Calculated properties

* CeCuHf$_{2}$N$_{4}$ (space group Cmcm, #63): hybrid DFT (HSE06) magnetic moment 0.10 Bohr magnetons per atom
* GdAg$_{2}$In (space group P4/mmm, #123), 33% unlike-species pairs, P4/mmm ordering: DFT-PBEsol magnetic moment 1.79 Bohr magnetons per atom
* BaMoF$_{6}$ (space group R$\bar{3}$, #148): EV93 magnetic moment 0.25 Bohr magnetons per atom
* FeAu2In (space group Pmmm), +3% uniaxial strain along [100]: BEEF-vdW magnetic moment 0.00 Bohr magnetons per atom
* Zn$_{2}$Fe$_{3}$Ge (space group R$\bar{3}$m, #166): DFT-PBEsol magnetic moment 0.95 Bohr magnetons per atom
* CsK$_{2}$RhO$_{2}$ (space group I4/mmm, #139): SCAN+rVV10 magnetic moment 0.33 Bohr magnetons per atom
* Co$_{7}$Cu (space group Fm$\bar{3}$m, #225), at the lattice parameters of Pd$_{7}$Cu: DFT (r2SCAN) magnetic moment 1.75 Bohr magnetons per atom
* Fe$_{2}$MnNiGe$_{8}$ (space group Immm, #71): DFT (r2SCAN) magnetic moment 0.25 Bohr magnetons per atom
* CoRu$_{7}$ (space group Fm$\bar{3}$m, #225), at the lattice parameters of CoNi$_{7}$: DFT (r2SCAN) magnetic moment 0.00 Bohr magnetons per atom
* Hf$_{4}$Mn (space group Ibam, #72): DFT-PBEsol magnetic moment 0.12 Bohr magnetons per atom
* CrSBr (space group Pmmn): DFT (LDA) magnetic moment 1.00 Bohr magnetons per atom; vs lab value: saturation moment per atom 0.9167 μB (orthorhombic layered van der Waals, single crystal, in a saturating field, magnetization)
* MnCo$_{2}$Sn (space group Fm$\bar{3}$m, #225), +0.5% equibiaxial strain in (111): HSEsol magnetic moment 1.51 Bohr magnetons per atom; vs lab value: unstrained MnCo2Sn (Fm-3m): saturation moment per atom 1.27 μB
* Sr$_{2}$FeIr$_{4}$Ge$_{3}$ (space group P$\bar{4}$m2, #115): v2-sregTM magnetic moment 0.33 Bohr magnetons per atom
* RbIrPO$_{6}$ (space group P312, #149): DFT-PBEsol magnetic moment 0.12 Bohr magnetons per atom
* Cm$_{3}$CdO$_{4}$ (space group R$\bar{3}$m, #166): HISS magnetic moment 0.00 Bohr magnetons per atom
* RePtSe$_{2}$Te$_{2}$ (space group P$\bar{3}$m1, #164): DFT (r2SCAN) magnetic moment 0.27 Bohr magnetons per atom
* Mn$_{6}$CoAl (space group P4/mmm, #123): WC (remark: doubtful) magnetic moment 0.78 Bohr magnetons per atom
* CuSbF$_{6}$ (space group P3m1, #156): MS0 magnetic moment 0.08 Bohr magnetons per atom
* NaAgRuCl$_{6}$ (space group P312, #149): DFT-PBEsol magnetic moment 0.22 Bohr magnetons per atom
* TiTa$_{2}$CrN$_{4}$ (space group R3m, #160): hybrid DFT (HSE06) magnetic moment 0.34 Bohr magnetons per atom
* Co$_{4}$Ru$_{3}$Al (space group Cm, #8): TM magnetic moment 0.68 Bohr magnetons per atom
* HgCr$_{2}$O$_{4}$ (space group I4$_{1}$/amd, #141): DFT (r2SCAN) magnetic moment 0.00 Bohr magnetons per atom
* Mg2Fe3Ga (space group R-3m): TPSS magnetic moment 1.09 Bohr magnetons per atom
* TiCoCu (space group I4mm), at 5 GPa: TM magnetic moment 0.19 Bohr magnetons per atom
* NpRh$_{2}$Ge$_{2}$ (space group I4/mmm, #139), +0.5% equibiaxial strain in (110): hybrid DFT (HSE06) magnetic moment 0.86 Bohr magnetons per atom
* Nb$_{4}$Mn$_{4}$Ni$_{4}$GaSi$_{3}$ (space group P$\bar{4}$3m, #215): DFT (r2SCAN) (remark: doubtful) magnetic moment 0.44 Bohr magnetons per atom
* MnFe$_{5}$GeGa (space group Amm2, #38), [010] axis strained uniaxially by +1.5%: r2SCAN-L magnetic moment 1.57 Bohr magnetons per atom
* MnFe$_{3}$Co$_{3}$ (space group Fmm2, #42), [010] axis strained uniaxially by +2.4%: DFT (r2SCAN) magnetic moment 2.48 Bohr magnetons per atom
* CrRuIrGa (space group R3m): DFT-PBEsol magnetic moment 0.00 Bohr magnetons per atom
* Zr$_{2}$Co$_{3}$NiSi$_{4}$ (space group C222, #21): DFT (r2SCAN) magnetic moment 0.10 Bohr magnetons per atom
* BaSrMnZn2As2O2 (space group I4mm, #107), (001) biaxial strain, ε = +1%: BEEF-vdW magnetic moment 0.54 Bohr magnetons per atom
* Hf$_{5}$Fe$_{4}$Al (space group P4/mmm, #123): DFT (r2SCAN) magnetic moment 0.17 Bohr magnetons per atom